First-principles data

Crystal; Space group; Case; Functional; Remark; Result; experimental value
μ-Mo6Co7; -; -; EAM (force field); -; V/N 13.6 Å3/atom; volume 12.90 Å³/atom (diffraction)
Zr3Bi2Sb; Cmcm; -; PBEsol; -; computed bandgap 0.00 eV; -
In6WO12; R-3; -; MACE-MPA-0 (machine-learned potential); -; V/N 12.9 Å3/atom; volume 12.19 Å³/atom (diffraction)
Ba2LuBiAu2Te6; C2/m; -; HSE06; -; computed minimum direct band gap 1.674 eV; -
Magnéli phase V9O17; -; +1.5% biaxial strain parallel to (001); LAK; -; spin polarisation in the vicinity of the Fermi level 99.95 %; -
ordered Cd0.75Hg0.25S; Amm2; +0.75% biaxial strain parallel to (010); r2SCAN; -; "lowest photon energy hν with α ≥ 10 μm⁻¹ 2.562 eV; reflectivity R(λ = 589 nm) 19.92 %; optical constant n at 589 nm 2.577; k at 589 nm 0.280; optical constant n at 193 nm 2.150; k at 193 nm 1.164"; -
Cd2HgBeTe4; Cm; -; PET-OMat-S (machine-learned potential); without LO-TO splitting; maximum zone-center phonon frequency (no LO-TO splitting) 423 cm⁻¹; -
rubidium chloride (RbCl); Fm-3m; using the KCl cell parameters; vdW-DF2; -; ν_VRH 0.366; unstrained RbCl (rock salt, Fm-3m): Poisson's ratio 0.296 (300 K, Hill average of single-crystal elastic constants, resonance)
Cr2Rh3; I4/mmm; -; PBEsol; -; density of states within about 0.2 eV of the Fermi energy 0.968 states/eV per atom; -
ordered Mg0.2Zn0.8Se0.4Te0.6; R3m; uniaxial [11-20] strain of +1%; r2SCAN; -; V/N 27.2 Å3/atom; -
TiCo4Al3; I4/mmm; at 6 gigapascals; MGGAC; -; net magnetization 0.16 μB per atom; -
LaCu2As2; P-3m1; -; PBEsol; -; V/N 19.6 Å3/atom; -